crystal & space group & functional & remark & average volume per atom [Å3/atom] & lab value \\
\hline
Al3InP2As2 & Pm & PET-OMat-S (machine-learned potential) & - & 23.4 & - \\
PbSn$_3$Se$_4$ & Pm$\bar{3}$m & DFT (PBEsol) & - & 26.9 & - \\
CaGa2Sb2 & R-3m & PET-MAD-S 1.6 (machine-learned potential) & - & 28.0 & - \\
Hf5WMo2N8 & Pm & PET-OMat-S (machine-learned potential) & - & 11.2 & - \\
InAg$_3$ & C2/m & DFT (PBE) & - & 19.4 & InAg3 (Pm-3m): volume 17.79 Å³/atom (diffraction) \\
tantalum(IV) sulfide & R$\bar{3}$m & optB88-vdW & - & 19.6 & TaS2 (Fmm2): volume 35.06 Å³/atom (diffraction) \\
Ti$_2$PbBaO$_6$ & I4mm & DFT (PBEsol) & - & 12.6 & - \\
GaSc$_3$O$_6$ & R3 & AM05 & - & 11.2 & - \\
nickel disilicide & Fm$\bar{3}$m & DFT (PBE) & - & 13.4 & volume 13.17 Å³/atom (diffraction) \\
Ga2AlAsSb2 & P3m1 & PET-OMat-S (machine-learned potential) & - & 28.0 & - \\
Sr2HgBi2 & Ibam & PBE+D3 & - & 36.2 & - \\
B$_2$PN & P$\bar{4}$m2 & DFT (PBE) & - & 8.8 & - \\
A15 BiNb$_3$ & - & PW91 & - & 19.4 & - \\
LiI$_3$O$_8$ & P$\bar{4}$ & DFT (PBE) & - & 15.7 & - \\
Pt10AuAlAsP & Pmm2 & DFT (PBE) & - & 16.0 & - \\
ordered Ba$_{0.5}$Sr$_{0.5}$SnO$_2$ & P2$_1$ & SevenNet-l3i5+D3(BJ) (machine-learned potential) & - & 18.7 & - \\
vacancy-ordered double perovskite cesium hexaiodostannate(IV) & - & DFT (PBE) & - & 48.5 & volume 43.67 Å³/atom (293 K, diffraction) \\
Ti2SiGe & C2/m & DFT (PBEsol) & - & 14.9 & - \\
vacancy-ordered double perovskite rubidium hexachloroplatinate(IV) & Fm$\bar{3}$m & DFT (PBE) & - & 29.6 & volume 26.82 Å³/atom (diffraction) \\
rutile-type iridium dioxide & - & DFT (PBE) & - & 10.8 & volume 10.68 Å³/atom (diffraction) \\
YScNb2O8 & P2 & DFT (PBE) & - & 12.4 & - \\
Fe4Te7S & R3 & DFT (PBE) & - & 19.7 & - \\
NiCo$_3$MoV & C2 & PET-OMat-S (machine-learned potential) & - & 11.8 & - \\
SnSb$_2$Te$_4$ & C2/m & DFT (PBE) & doubtful: the cells may differ in a second way, such as a distortion that only some of them made, so their differences needn't come from the stated change & 32.2 & SnSb2Te4 (R-3m): volume 31.94 Å³/atom (diffraction) \\